How well do first-principles methods describe C6H4Br2 (P21/c)?

Volume: calculated: r2SCAN+rVV10 13.24 Å³/atom | lab: 13.79 Å³/atom (150 K, diffraction)